Computed values

With MACE-MPA-0 (machine-learned potential), we obtain for MgAuAgIn (F-43m) a formation energy per atom of -0.28 eV per atom.

With GGA-PBEsol, we obtain for BaCa2S3 (Immm, no. 71) (remark: without LO-TO splitting) a highest optical phonon frequency at Γ of 309 cm^-1.

With GGA-PBEsol, we obtain for Ga2Al5P7 (Imm2, no. 44) a S-wave velocity of the polycrystalline material of 4.078 km/s and a θD from the mean sound velocity of 494.6 K.

Calculations on ReB2 (R-3m) (+1.6% biaxial strain in the (10-10) plane) with GGA-PBEsol yield an average volume per atom of 9.0 Å^3/atom. Measurements on unstrained ReB2 (P63/mmc) find a volume of 9.08 Å³/atom (diffraction).